Relaxed structures from a DFT study of interstitial Cr in BN (P63/mmc)

They can include metastable forms and reference structures, such as a clean host or a free molecule. Learned potentials proposed many of the starting structures, and made any amorphous part.

A periodic cell (B48CrN48, charge +1, net moment 1 μB), relaxed in DD-RSH-CAM with forces of up to 0.14 eV/Å left:
97
Lattice="3.7508 -6.4965 6.5286 -7.5016 0 6.5286 -5.001 -8.662 0" pbc="T T T"
B -3.791 -9.386 1.609
N -6.275 -7.954 1.631
N -3.776 -7.951 1.617
B -5.029 -7.228 1.629
B -2.528 -7.222 1.599
N -5.023 -5.786 1.628
N -2.528 -5.784 1.613
B -3.776 -5.06 1.63
B -1.276 -5.064 1.61
N -3.778 -3.618 1.626
N -1.275 -3.622 1.614
B -2.525 -2.901 1.626
B -0.031 -2.901 1.599
N -2.524 -1.459 1.631
N -0.024 -1.456 1.617
B -1.278 -0.734 1.628
B -3.785 -12.275 4.903
N -5.019 -11.545 4.89
N -2.516 -11.542 4.941
B -7.522 -10.102 4.877
B -5.028 -10.099 4.906
N -8.77 -9.379 4.884
N -6.273 -9.381 4.89
N -3.781 -9.371 4.939
N -1.269 -9.383 4.936
B -8.766 -7.936 4.883
B -6.271 -7.936 4.885
B -3.777 -7.928 4.908
B -1.269 -7.918 4.901
N -7.518 -7.214 4.881
N -5.022 -7.211 4.889
N -2.519 -7.214 4.892
N -0.017 -7.215 4.895
B -7.517 -5.772 4.883
B -5.018 -5.768 4.881
B -2.519 -5.768 4.88
B -0.021 -5.77 4.886
N -6.268 -5.051 4.881
N -3.767 -5.048 4.88
N -1.268 -5.049 4.876
N 1.231 -5.048 4.896
B -6.266 -3.608 4.885
B -3.767 -3.606 4.875
B -1.271 -3.607 4.879
N -5.017 -2.885 4.885
N -2.517 -2.884 4.881
B -5.016 -1.443 4.882
B -2.545 -10.085 4.977
N -6.263 -12.292 8.102
B -7.499 -11.577 8.065
B -5.017 -11.564 8.136
N -10.023 -10.12 8.101
N -7.528 -10.12 8.101
B -8.776 -9.367 8.061
B -6.259 -9.388 8.138
N -6.275 -7.953 8.145
N -8.777 -7.939 8.095
B -7.524 -7.224 8.124
N -7.526 -5.786 8.135
N -5.023 -5.788 8.146
N -2.522 -5.789 8.149
B -6.278 -5.071 8.126
B -3.772 -5.085 8.139
B -1.266 -5.073 8.133
N -6.285 -3.629 8.098
N -3.773 -3.62 8.104
B -5.049 -2.915 8.064
B -3.772 -13.728 8.155
N -3.773 -12.284 8.152
B -2.523 -11.563 8.164
N -5.025 -10.118 8.151
N -2.526 -10.12 8.161
B -3.772 -9.395 8.163
B -1.278 -9.395 8.166
N -3.773 -7.952 8.165
N -1.271 -7.953 8.161
B -5.021 -7.233 8.155
B -2.521 -7.236 8.161
B -0.02 -7.232 8.16
N -0.02 -5.79 8.152
Cr -8.775 -10.831 9.784
B -7.516 -14.442 11.44
N -6.269 -13.711 11.422
B -6.253 -12.276 11.432
N -5.019 -11.544 11.422
B -5.008 -10.099 11.44
N -3.763 -9.38 11.425
B -6.263 -7.931 11.443
B -3.766 -7.938 11.429
N -5.017 -7.214 11.433
N -2.515 -7.218 11.427
B -5.021 -5.776 11.445
N -8.768 -13.725 11.473
B -8.77 -12.297 11.507
N -7.523 -11.544 11.468
B -7.494 -10.087 11.503
N -6.257 -9.374 11.47

A periodic cell (B48CrN48, charge +1, net moment 5 μB), relaxed in DD-RSH-CAM with forces of up to 0.12 eV/Å left:
97
Lattice="3.7508 -6.4965 6.5286 -7.5016 0 6.5286 -5.001 -8.662 0" pbc="T T T"
B -3.785 -9.39 1.499
B -0.028 -2.897 1.546
N -6.275 -7.955 1.648
N -3.776 -7.954 1.576
B -5.028 -7.23 1.64
B -2.527 -7.229 1.558
N -2.523 -5.791 1.63
B -1.275 -5.065 1.609
N -1.27 -3.622 1.619
N -0.023 -1.454 1.564
B -1.278 -0.735 1.63
N -5.023 -5.787 1.668
B -3.772 -5.065 1.669
N -3.773 -3.621 1.675
B -2.521 -2.899 1.658
N -2.527 -1.457 1.657
B -7.518 -10.103 4.84
N -8.768 -9.378 4.844
N -3.766 -5.047 4.848
B -3.771 -3.604 4.831
N -5.022 -2.882 4.837
N -2.517 -2.885 4.843
B -5.019 -1.438 4.842
N -5.017 -11.546 4.938
B -5.023 -10.103 4.947
N -6.267 -9.381 4.872
B -8.766 -7.935 4.872
B -6.268 -7.937 4.868
N -7.518 -7.213 4.864
N -5.019 -7.214 4.883
B -7.518 -5.771 4.882
B -5.016 -5.77 4.855
B -2.518 -5.769 4.886
B -0.02 -5.771 4.934
N -6.268 -5.051 4.854
N -1.266 -5.05 4.885
B -6.271 -3.609 4.854
B -1.268 -3.607 4.877
B -3.779 -12.272 5.02
N -3.775 -9.375 5.039
B -3.772 -7.929 4.957
B -1.269 -7.924 5.029
N -2.517 -7.215 4.951
N -0.018 -7.216 4.974
N 1.232 -5.047 4.969
B -1.267 -12.295 5.184
N -2.519 -11.546 5.15
B -2.542 -10.088 5.182
B 0.005 -10.089 5.187
N -1.268 -9.378 5.154
B -7.501 -11.576 7.859
N -10.028 -10.117 7.892
N -7.523 -10.117 7.891
B -8.776 -9.37 7.856
N -3.774 -3.623 7.886
B -5.048 -2.913 7.853
N -6.268 -12.288 8.003
B -6.262 -9.392 8.021
N -8.774 -7.946 7.994
B -3.772 -5.077 8.012
N -6.282 -3.626 7.985
B -5.02 -11.56 8.094
N -5.024 -10.117 8.104
N -6.276 -7.955 8.071
B -7.52 -7.225 8.056
B -5.024 -7.231 8.107
N -7.525 -5.786 8.101
N -5.023 -5.786 8.066
N -2.526 -5.789 8.09
B -6.276 -5.072 8.051
B -1.273 -5.072 8.084
B -3.773 -13.728 8.173
N -3.777 -12.283 8.169
B -2.525 -11.564 8.2
N -2.526 -10.12 8.198
B -3.772 -9.393 8.164
B -1.274 -9.396 8.21
N -3.777 -7.95 8.155
N -1.273 -7.953 8.193
B -2.523 -7.234 8.155
B -0.024 -7.228 8.185
N -0.024 -5.785 8.158
Cr -8.775 -10.831 9.784
N -3.769 -9.38 11.421
B -3.77 -7.937 11.431
N -2.519 -7.214 11.41
B -7.515 -14.437 11.481
N -6.269 -13.71 11.464
B -6.258 -12.274 11.54
N -5.02 -11.545 11.476
B -5.013 -10.103 11.494
B -6.267 -7.931 11.518
N -5.019 -7.214 11.467
B -5.024 -5.775 11.513
N -8.769 -13.719 11.575
N -6.263 -9.377 11.584
N -7.517 -11.547 11.676

A periodic cell (B48CrN48, charge +1, net moment 5 μB), relaxed in HSE06:
97
Lattice="3.7508 -6.4965 6.5286 -7.5016 0 6.5286 -5.001 -8.662 0" pbc="T T T"
B -3.784 -9.387 1.488
B -0.029 -2.899 1.512
N -0.019 -1.456 1.548
N -3.77 -7.954 1.584
B -5.023 -7.23 1.65
B -2.522 -7.226 1.569
N -2.52 -5.788 1.636
B -1.271 -5.064 1.603
N -1.271 -3.621 1.607
B -1.272 -0.733 1.626
N -6.271 -7.953 1.655
N -5.02 -5.787 1.681
B -3.77 -5.063 1.676
N -3.771 -3.62 1.684
B -2.521 -2.898 1.655
N -2.52 -1.455 1.656
B -7.516 -10.1 4.84
N -8.767 -9.377 4.835
B -5.015 -5.769 4.846
N -6.265 -5.048 4.837
N -3.763 -5.048 4.842
B -6.267 -3.605 4.834
B -3.764 -3.605 4.823
N -5.015 -2.882 4.824
N -2.512 -2.882 4.84
B -5.016 -1.439 4.831
N -6.265 -9.379 4.877
B -8.764 -7.934 4.862
B -6.266 -7.935 4.867
N -7.515 -7.212 4.855
N -5.016 -7.212 4.881
N -2.514 -7.213 4.946
B -7.515 -5.769 4.863
B -2.514 -5.769 4.88
B -0.016 -5.768 4.932
N -1.263 -5.048 4.887
B -1.265 -3.606 4.883
B -3.781 -12.273 5.049
N -5.015 -11.542 4.958
B -5.022 -10.098 4.968
B -3.769 -7.926 4.963
B -1.264 -7.922 5.015
N -0.013 -7.212 4.955
N 1.237 -5.046 4.982
B 0.004 -10.09 5.133
N -3.773 -9.371 5.062
N -1.263 -9.373 5.14
B -1.256 -12.292 5.189
N -2.517 -11.545 5.185
B -2.536 -10.079 5.199
B -5.047 -2.915 7.803
B -7.498 -11.567 7.904
N -10.023 -10.116 7.877
N -7.516 -10.114 7.93
B -8.765 -9.372 7.893
N -6.284 -3.627 7.929
N -3.769 -3.622 7.879
N -6.266 -12.285 8.043
N -8.772 -7.946 8.021
B -6.275 -5.071 8.023
B -3.769 -5.079 8.007
B -5.016 -11.559 8.128
N -5.021 -10.116 8.138
B -6.26 -9.389 8.058
N -6.271 -7.951 8.095
B -7.518 -7.226 8.072
B -5.019 -7.229 8.117
N -7.522 -5.786 8.096
N -5.021 -5.784 8.056
N -2.521 -5.784 8.103
B -1.266 -5.068 8.104
B -3.77 -13.726 8.188
N -3.772 -12.282 8.191
B -2.52 -11.56 8.217
N -2.522 -10.116 8.214
B -3.77 -9.392 8.186
B -1.27 -9.393 8.219
N -3.772 -7.949 8.169
N -1.271 -7.949 8.202
B -2.52 -7.23 8.167
B -0.019 -7.229 8.192
N -0.02 -5.786 8.172
Cr -9.1 -10.98 9.781
N -5.016 -11.544 11.444
N -3.766 -9.379 11.393
B -3.766 -7.936 11.413
N -2.515 -7.213 11.399
B -7.513 -14.437 11.476
N -6.266 -13.71 11.45
B -6.255 -12.272 11.514
B -5.011 -10.101 11.458
N -6.262 -9.377 11.534
B -6.265 -7.932 11.491
N -5.017 -7.213 11.453
B -5.018 -5.776 11.52
N -8.766 -13.718 11.583
N -7.51 -11.544 11.654

A periodic cell (B48CrN48, net moment 4 μB), relaxed in HSE06:
97
Lattice="3.7508 -6.4965 6.5286 -7.5016 0 6.5286 -5.001 -8.662 0" pbc="T T T"
B -1.251 -5.054 1.65
B -5.002 -7.205 1.73
B -2.491 -7.216 1.736
N -5.002 -5.755 1.709
N -2.501 -5.775 1.677
B -3.755 -5.048 1.682
N -3.751 -3.606 1.659
N -1.252 -3.61 1.682
B -2.504 -2.889 1.7
B -0.001 -2.893 1.727
N -2.514 -1.448 1.759
B -3.727 -9.39 1.86
N -6.264 -7.943 1.853
N -3.74 -7.944 1.853
N 0.001 -1.45 1.86
B -1.273 -0.727 1.859
B -8.746 -7.938 4.843
N -0.005 -7.215 4.846
B -0.008 -5.771 4.837
N 1.236 -5.043 4.767
B -4.994 -1.446 4.796
B -3.756 -12.265 4.852
N -5.004 -11.547 4.918
N -2.502 -11.548 4.867
B -7.502 -10.105 4.913
B -5.002 -10.105 4.942
B -2.502 -10.105 4.915
N -8.751 -9.382 4.858
N -6.252 -9.384 4.944
N -3.751 -9.383 4.944
N -1.251 -9.383 4.908
B -6.251 -7.94 4.934
B -3.752 -7.939 4.944
B -1.253 -7.939 4.902
N -7.5 -7.218 4.906
N -5.002 -7.22 4.947
N -2.501 -7.217 4.931
B -7.501 -5.775 4.892
B -5.003 -5.777 4.923
B -2.505 -5.773 4.921
N -6.251 -5.057 4.901
N -3.754 -5.051 4.921
N -1.255 -5.052 4.9
B -6.256 -3.615 4.856
B -3.753 -3.608 4.903
B -1.254 -3.609 4.915
N -5.003 -2.886 4.861
N -2.502 -2.886 4.92
Cr 3.75 -6.496 6.527
N -6.251 -12.27 8.134
B -7.5 -11.548 8.139
N -5 -10.106 8.132
B -6.247 -9.382 8.133
B -3.751 -9.38 8.13
N -6.251 -7.939 8.123
N -3.75 -7.938 8.106
N -1.254 -7.939 8.148
B -5 -7.218 8.11
B -2.502 -7.215 8.12
N -7.501 -5.775 8.146
N -5.003 -5.774 8.11
N -2.501 -5.771 8.11
B -6.252 -5.05 8.139
B -3.751 -5.052 8.112
B -1.25 -5.051 8.14
N -3.748 -3.61 8.136
N -3.749 -12.27 8.193
B -4.999 -11.549 8.15
B -2.497 -11.541 8.198
N -7.497 -10.105 8.154
N -2.502 -10.098 8.153
B -8.744 -9.386 8.217
B -1.251 -9.382 8.162
N -8.749 -7.942 8.208
B -7.5 -7.218 8.151
B -0.008 -7.219 8.21
N -0.002 -5.775 8.195
N -6.25 -3.607 8.187
B -4.996 -2.891 8.202
B -3.76 -13.711 8.258
N -9.989 -10.113 8.287
B -7.479 -14.429 11.195
N -8.754 -13.707 11.193
N -5.013 -7.213 11.201
N -2.489 -7.213 11.201
B -5.027 -5.767 11.193
N -6.239 -13.707 11.294
B -8.753 -12.264 11.327
N -3.752 -9.402 11.345
B -3.75 -7.952 11.324
B -6.262 -7.939 11.318
B -6.249 -12.267 11.354
N -5.001 -11.552 11.395
N -7.502 -11.546 11.372
B -7.501 -10.102 11.404
B -4.999 -10.109 11.371
N -6.251 -9.38 11.376

A periodic cell (B48CrN48, charge +1, net moment 5 μB), relaxed in HSE06:
97
Lattice="3.7508 -6.4965 6.5286 -7.5016 0 6.5286 -5.001 -8.662 0" pbc="T T T"
B -2.478 -7.221 1.749
N -4.988 -5.781 1.724
N -2.487 -5.783 1.688
B -3.736 -5.06 1.69
B -1.237 -5.063 1.67
N -3.737 -3.618 1.657
N -1.238 -3.616 1.728
B -2.492 -2.9 1.734
B 0.013 -2.913 1.802
N -2.499 -1.454 1.796
B -3.708 -9.394 1.941
N -6.243 -7.945 1.856
N -3.736 -7.943 1.872
B -4.99 -7.208 1.855
N 0.013 -1.452 1.943
B -1.267 -0.734 1.931
B -6.246 -3.641 4.747
B -4.988 -1.473 4.745
B -8.749 -7.961 4.842
N 0.004 -7.24 4.842
B -0.003 -5.796 4.85
N 1.249 -5.072 4.796
N -5.001 -2.91 4.794
B -3.751 -12.288 4.88
N -5 -11.571 4.94
N -2.499 -11.571 4.889
B -7.502 -10.129 4.921
B -2.498 -10.125 4.933
N -8.756 -9.406 4.854
N -1.247 -9.405 4.912
B -6.252 -7.961 4.948
B -1.249 -7.961 4.909
N -7.504 -7.24 4.905
N -2.498 -7.24 4.945
B -7.502 -5.797 4.859
B -4.999 -5.795 4.915
B -2.499 -5.796 4.932
N -6.251 -5.076 4.856
N -3.75 -5.074 4.918
N -1.248 -5.075 4.915
B -3.748 -3.633 4.886
B -1.25 -3.631 4.933
N -2.501 -2.909 4.925
B -5 -10.127 4.965
N -6.253 -9.406 4.956
N -3.749 -9.405 4.961
B -3.749 -7.959 4.963
N -5.001 -7.239 4.954
Cr -7.466 -0.494 6.515
N -6.24 -12.28 8.114
B -7.489 -11.558 8.131
B -4.991 -11.558 8.117
N -7.489 -10.114 8.146
N -4.989 -10.115 8.09
N -2.487 -10.118 8.115
B -6.239 -9.392 8.103
B -3.739 -9.395 8.087
B -1.239 -9.395 8.14
N -1.239 -7.95 8.127
N -6.241 -7.948 8.1
N -3.739 -7.949 8.081
B -7.489 -7.225 8.142
B -4.992 -7.227 8.08
B -2.488 -7.226 8.087
N -4.992 -5.781 8.099
N -2.489 -5.782 8.092
B -3.74 -5.061 8.101
B -1.239 -5.06 8.121
N -3.74 -3.617 8.145
B -3.748 -13.718 8.243
N -3.74 -12.282 8.169
B -2.491 -11.558 8.179
B -8.73 -9.391 8.232
N -8.739 -7.947 8.212
B 0.004 -7.226 8.211
N -7.49 -5.781 8.151
N 0.012 -5.783 8.184
B -6.24 -5.062 8.15
N -6.239 -3.615 8.235
B -4.983 -2.9 8.244
N -9.979 -10.118 8.338
B -3.751 -7.993 11.032
N -5.001 -7.239 11.139
N -2.5 -7.24 11.136
B -7.489 -14.439 11.175
N -8.753 -13.73 11.217
N -3.75 -9.422 11.15
B -5.015 -5.778 11.185
N -6.249 -13.735 11.302
B -8.751 -12.28 11.34
B -6.251 -12.288 11.342
B -5.005 -10.135 11.262
N -6.25 -9.405 11.307
B -6.264 -7.968 11.265
N -7.501 -11.57 11.367
N -5.002 -11.571 11.35
B -7.503 -10.126 11.382

A periodic cell (B48CrN48, charge +1, net moment 5 μB), relaxed in DD-RSH-CAM with forces of up to 0.14 eV/Å left:
97
Lattice="3.7508 -6.4965 6.5286 -7.5016 0 6.5286 -5.001 -8.662 0" pbc="T T T"
B -3.784 -9.388 1.471
B -0.03 -2.898 1.498
N -0.021 -1.455 1.531
N -6.271 -7.952 1.648
N -3.77 -7.955 1.571
B -5.022 -7.231 1.64
B -2.522 -7.226 1.561
N -2.52 -5.787 1.625
B -1.27 -5.065 1.589
N -1.27 -3.621 1.591
B -2.52 -2.897 1.645
N -2.521 -1.454 1.648
B -1.274 -0.732 1.615
N -5.021 -5.788 1.673
B -3.77 -5.065 1.669
N -3.769 -3.621 1.676
B -7.514 -10.101 4.848
N -8.765 -9.379 4.843
N -6.266 -5.047 4.841
N -3.764 -5.047 4.848
B -6.269 -3.605 4.84
B -3.764 -3.604 4.83
N -5.016 -2.882 4.833
N -2.512 -2.883 4.849
B -5.016 -1.437 4.838
N -6.264 -9.378 4.888
B -8.765 -7.935 4.868
B -6.265 -7.934 4.875
N -7.516 -7.214 4.86
N -5.014 -7.212 4.887
B -7.514 -5.771 4.868
B -5.015 -5.769 4.852
B -2.515 -5.767 4.891
B -0.018 -5.769 4.948
N -1.264 -5.047 4.9
B -1.264 -3.604 4.898
N -5.012 -11.544 4.978
B -5.022 -10.099 4.982
B -3.768 -7.928 4.971
B -1.266 -7.923 5.018
N -2.515 -7.212 4.954
N -0.016 -7.213 4.965
N 1.235 -5.047 5.001
B -3.778 -12.274 5.074
B 0.004 -10.092 5.136
N -3.772 -9.373 5.073
N -1.263 -9.376 5.141
B -1.258 -12.294 5.211
N -2.517 -11.543 5.218
B -2.535 -10.077 5.222
B -5.047 -2.914 7.781
B -7.498 -11.567 7.893
N -10.023 -10.115 7.857
N -7.518 -10.116 7.935
B -8.764 -9.372 7.879
N -6.282 -3.625 7.913
N -3.77 -3.621 7.861
N -6.268 -12.283 8.041
N -8.772 -7.948 8.014
N -5.021 -5.785 8.04
B -6.274 -5.071 8.008
B -3.77 -5.077 7.995
B -5.016 -11.56 8.126
N -5.023 -10.117 8.134
B -6.261 -9.389 8.056
N -6.271 -7.95 8.086
B -7.518 -7.226 8.062
B -5.018 -7.231 8.104
N -7.52 -5.787 8.08
N -2.523 -5.784 8.093
B -1.269 -5.067 8.101
B -3.772 -13.727 8.183
N -3.771 -12.282 8.188
B -2.521 -11.56 8.212
N -2.521 -10.115 8.208
B -3.771 -9.393 8.18
B -1.269 -9.394 8.214
N -1.272 -7.95 8.196
N -3.771 -7.95 8.16
B -2.52 -7.229 8.158
B -0.021 -7.229 8.186
N -0.022 -5.785 8.168
Cr -9.078 -10.978 9.782
N -5.015 -11.544 11.447
N -3.768 -9.378 11.398
B -3.767 -7.936 11.421
N -2.516 -7.213 11.406
B -7.511 -14.437 11.484
N -6.266 -13.707 11.458
B -6.255 -12.269 11.521
B -5.014 -10.101 11.459
N -6.264 -9.376 11.534
B -6.265 -7.93 11.497
N -5.016 -7.211 11.463
B -5.019 -5.774 11.533
N -8.764 -13.718 11.595
N -7.516 -11.547 11.654

A periodic cell (B48CrN48, charge +1, net moment 5 μB), relaxed in DD-RSH-CAM:
97
Lattice="3.7508 -6.4965 6.5286 -7.5016 0 6.5286 -5.001 -8.662 0" pbc="T T T"
N -4.989 -5.782 1.749
N -2.488 -5.785 1.702
B -3.736 -5.061 1.708
B -1.236 -5.064 1.68
N -3.738 -3.621 1.671
N -1.237 -3.619 1.729
B -2.491 -2.903 1.736
B -2.477 -7.222 1.757
B 0.014 -2.914 1.795
N -2.495 -1.457 1.797
B -3.711 -9.403 1.943
N -6.242 -7.947 1.865
N -3.736 -7.949 1.877
B -4.989 -7.207 1.878
N 0.012 -1.457 1.929
B -1.264 -0.739 1.936
B -4.988 -1.475 4.744
N -8.753 -9.408 4.837
B -8.747 -7.964 4.823
N 0.002 -7.242 4.829
B -0.005 -5.798 4.832
N 1.247 -5.073 4.769
B -6.247 -3.641 4.773
N -5.001 -2.911 4.805
B -3.752 -12.29 4.854
N -4.999 -11.573 4.918
N -2.498 -11.573 4.863
B -7.501 -10.132 4.904
B -5 -10.13 4.943
B -2.498 -10.128 4.911
N -6.252 -9.407 4.934
N -3.749 -9.408 4.94
N -1.247 -9.407 4.894
B -6.251 -7.963 4.93
B -3.748 -7.963 4.947
B -1.25 -7.964 4.893
N -7.503 -7.242 4.889
N -5 -7.242 4.939
N -2.498 -7.242 4.93
B -7.501 -5.799 4.858
B -5 -5.798 4.912
B -2.5 -5.798 4.921
N -6.251 -5.076 4.864
N -3.75 -5.076 4.915
N -1.249 -5.077 4.9
B -3.749 -3.635 4.883
B -1.25 -3.633 4.915
N -2.501 -2.911 4.911
Cr -7.471 -0.308 6.519
N -6.24 -12.281 8.126
B -7.49 -11.559 8.139
B -4.99 -11.559 8.135
N -4.99 -10.117 8.109
N -2.488 -10.117 8.138
B -6.239 -9.394 8.117
B -3.739 -9.396 8.107
N -3.739 -7.951 8.098
N -1.238 -7.951 8.144
N -6.241 -7.95 8.114
B -4.991 -7.228 8.097
B -2.488 -7.229 8.105
N -4.991 -5.783 8.114
N -2.488 -5.785 8.109
B -3.739 -5.063 8.113
B -1.239 -5.06 8.134
N -3.74 -3.619 8.15
N -3.739 -12.283 8.188
B -2.491 -11.556 8.201
N -7.489 -10.116 8.152
B -8.731 -9.393 8.233
B -1.238 -9.395 8.158
N -8.741 -7.95 8.218
B -7.489 -7.228 8.155
B 0.006 -7.228 8.22
N -7.491 -5.784 8.163
N 0.012 -5.786 8.194
B -6.24 -5.064 8.159
N -6.239 -3.619 8.232
B -4.984 -2.902 8.239
B -3.75 -13.719 8.257
N -9.981 -10.119 8.329
B -7.484 -14.444 11.144
B -3.752 -7.993 11.067
N -5.003 -7.241 11.137
N -2.498 -7.242 11.134
N -8.752 -13.734 11.19
N -3.75 -9.418 11.197
B -5.019 -5.782 11.156
N -6.247 -13.735 11.274
B -8.752 -12.283 11.313
B -6.25 -12.29 11.325
N -7.501 -11.573 11.347
B -5.005 -10.136 11.282
N -6.25 -9.407 11.311
B -6.264 -7.97 11.264
N -5 -11.573 11.35
B -7.502 -10.128 11.37
